Q: What does PBEsol+U give for SnGeTi2O8 [P3]?
A: The theoretical energy gap is 3.7 eV.

Task: estimate the GGA-PBE result for Cd2SSe [P3m1] (+2.25% biaxial strain in the (0001) plane, other dimensions held).
Answer: theoretical energy gap 0.7 eV

Q: What does GGA-PBE give for Cd₅HgS₂Se₄ [P3m1] (+1.6% biaxial strain in the (0001) plane)?
A: The theoretical energy gap is 0.2 eV.

Q: What does r²SCAN give for HfNb₃O₈ [Immm] (-0.8% biaxial strain in the (001) plane)?
A: The theoretical energy gap is 0.0 eV.

Q: What does PBE+D3(BJ) give for MgB2Cl8 [P-3m1]?
A: The theoretical energy gap is 3.5 eV.

Q: What does r²SCAN give for face-centered cubic Rh (at 3 GPa)?
A: The theoretical energy gap is 0.0 eV.
When Rh (Fm-3m) at ambient pressure is measured, the band gap is 0 eV (a metal, no gap).

Q: What does LDA give for ordered Sc₀.₅Ga₀.₅N [P3m1]?
A: The theoretical energy gap is 2.2 eV.

Task: estimate the GGA-PBE result for Sc₂InN₃ [P3̄m1] (+1.2% shear strain between [0001] and [1-100]).
Answer: theoretical energy gap 0.5 eV

Task: estimate the GGA-PBEsol result for Ca3Zn6As3BiP2 [P31m] (+0.8% uniaxial strain along [11-20]).
Answer: theoretical energy gap 0.3 eV

Task: estimate the HSE06@PBE result for SnF₄ [I4/mmm] (-0.8% biaxial strain in the (001) plane).
Answer: theoretical energy gap 5.6 eV

Task: estimate the GW (G₀W₀@PBE) result for CsPbCl3 [R3m].
Answer: theoretical energy gap 3.2 eV

Task: estimate the HSE result for YAl₂N₃ [Immm].
Answer: theoretical energy gap 2.5 eV

Q: What does B3LYP give for Y₂ScGaAlN₅ [Cm] (+1.5% uniaxial strain along [100])?
A: The theoretical energy gap is 2.5 eV.

Q: What does rVV10 give for a freestanding sheet of WReS₃Se?
A: The theoretical energy gap is 0.0 eV.

Task: estimate the GW (G₀W₀@PBE) result for zinc-blende ZnS [F-43m] (+1% uniaxial strain along [111]).
Answer: theoretical energy gap 3.3 eV
Experiment gives unstrained ZnS (sphalerite, F-43m) a band gap of 3.6 eV.

Task: estimate the GGA-PBE result for ordered In₀.₂₅Ga₀.₇₅N [Amm2] (-0.5% biaxial strain in the (010) plane).
Answer: theoretical energy gap 0.7 eV
In experiments on In0.25Ga0.75N (alloy, wurtzite, P63mc), the band gap is 2.71 eV (film, spectroscopic ellipsometry).

Q: What does HSE give for 2H-InAs?
A: The theoretical energy gap is 0.4 eV.
Experiment gives InAs (wurtzite, P63mc) a band gap of 0.48 eV (nanostructure, 10 K, polarized photocurrent spectroscopy).

Task: estimate the HSEsol result for ErTlSeTe [R3m].
Answer: theoretical energy gap 0.0 eV

Q: What does HSE give for Sr₂HfSnO₆ [Fm3̄m]?
A: The theoretical energy gap is 5.8 eV.

Q: What does LDA (VWN) give for wurtzite GaAs [P6₃mc] (on the lattice of AlAs)?
A: The theoretical energy gap is 0.2 eV.
As measured, GaAs (phase not stated) has a band gap of 1.43 eV (low-temperature grown).

Task: estimate the r²SCAN+rVV10 result for PbSc2Te4 [R-3m].
Answer: theoretical energy gap 0.8 eV

Q: What does LDA give for wurtzite HgTe [P6₃mc] (-0.75% biaxial strain in the (11-20) plane)?
A: The theoretical energy gap is 0.0 eV.
In the lab, unstrained HgTe (F-43m) shows a band gap of 0 eV (a semimetal, at an unstated temperature).

Q: What does GW (G₀W₀@PBE) give for Pb₂GeSiO₈ [C2/m] (remark: doubtful: the step to a band edge, which was taken from another method's bands, may not hold here)?
A: The theoretical energy gap is 0.5 eV.

Task: estimate the r²SCAN result for TaW5N6 [Pm] (+1.6% biaxial strain in the (001) plane).
Answer: theoretical energy gap 0.0 eV

Task: estimate the GGA-PBEsol result for W₄Ta₃ [C2/m].
Answer: theoretical energy gap 0.0 eV

Q: What does r²SCAN+rVV10 give for In3GaTe2Se2 [P3m1] (-2.4% biaxial strain in the (0001) plane)?
A: The theoretical energy gap is 0.6 eV.

Task: estimate the TPSS result for CuPF₄ [R3̄m].
Answer: theoretical energy gap 0.7 eV

Task: estimate the PW91 result for NbW3 [Cmmm] (+1.5% biaxial strain in the (001) plane).
Answer: theoretical energy gap 0.0 eV

Task: estimate the PBE0@PBE result for ordered AlP₀.₅As₀.₅ [P4̄m2].
Answer: theoretical energy gap 2.8 eV

Task: estimate the GGA-PBEsol result for Cs2AgSbBr6 double perovskite [Fm-3m] (-1% biaxial strain in the (001) plane).
Answer: theoretical energy gap 0.6 eV
As measured, unstrained Cs2AgSbBr6 (double perovskite, Fm-3m) has a band gap of 1.64 eV (indirect).

Q: What does r²SCAN+rVV10 give for Sn₂Ge₂SSe₃ [Pm]?
A: The theoretical energy gap is 0.7 eV.

Task: estimate the PBE0@PBE result for Ga3AlAs4 [P3m1] (+1.5% biaxial strain in the (0001) plane, other dimensions held).
Answer: theoretical energy gap 1.8 eV
In the lab, Ga0.75Al0.25As (alloy, F-43m) shows a band gap of 1.81 eV (film, 300 K, direct, reflectivity).